First-principles data

| Formula | Space group | Case | Functional | Remark | Result | measured |
|---|---|---|---|---|---|---|
| Ni₇Au | Fm3̄m, No. 225 | cobalt atom occupying a gold lattice site (CoAu), 1 in 4 | r2SCAN meta-GGA | - | density of states within about 0.4 eV of the Fermi level 1.129 states/eV per atom; largest spin moment on one atom 2.044 μB | - |
| (110)-oriented zinc-blende cadmium(II) oxide surface | - | 10.8 Å film | r2SCAN meta-GGA | - | surface energy 0.9 J/m² | CdO (Fm-3m): mean surface energy 0.5 J/m² (rough surface enthalpy from heat of dissolution of powder, heat of solution calorimetry) |
| (110)-oriented lead(II) telluride surface | Fm3̄m, No. 225 | 13.5 Å film | GGA-PBE | - | ionization potential 4.6 eV | PbTe (Fm-3m): ionisation energy 4.9 eV (photoemission threshold) |
| SnSSe | P3m1, No. 156 | isolated sheet, 5 layers | PET-MAD-S 1.6+D3(BJ) (machine-learned potential) | - | cleavage energy 0.3 J/m² | - |
| ZrTiNbN₃ | Imm2, No. 44 | neutral vacant titanium site (VTi), 30-atom cell, from the pure elements | GGA-PBEsol | - | defect formation energy 2.9 eV | - |
| (110)-oriented magnesia surface | Fm3̄m, No. 225 | 6.0 Å film | DFT-LDA | - | electron affinity 3.2 eV | MgO (Fm-3m): electron affinity 1 eV |
| ordered Cd₀.₂₅Hg₀.₇₅Te | P4̄3m, No. 215 | - | PBE+D3(BJ) | doubtful | shear modulus (Hill average) 7.07 GPa; Young's modulus (Hill average) 20.24 GPa; transverse speed of sound in a polycrystal 0.974 km/s; elastic Debye temperature 101.7 K | - |
| (112̄0)-oriented ordered Cd₀.₅Zn₀.₅S surface | R3m, No. 160 | 7.9 Å film | PET-MAD-S 1.6+D3(BJ) (machine-learned potential) | - | surface energy 0.6 J/m² | - |
| CdI2-type platinum(IV) oxide | - | isolated sheet, 1 layer | PBE0@PBE | - | calculated band gap 4.0 eV | PtO2 (P-3m1): band gap 1.3 eV (film, optical) |
| (112̄0)-oriented ordered Al₀.₅In₀.₅N surface | R3m, No. 160 | 4.9 Å film | GGA-PBE | - | ionization potential 4.9 eV | - |
| Zr3AlN | Cmcm | - | r2SCAN meta-GGA | - | density of states within about 0.4 eV of the Fermi level 0.531 states/eV per atom | - |
| CdInAlS₄ | - | isolated sheet | HSE06@PBE | doubtful | electron affinity 4.0 eV | - |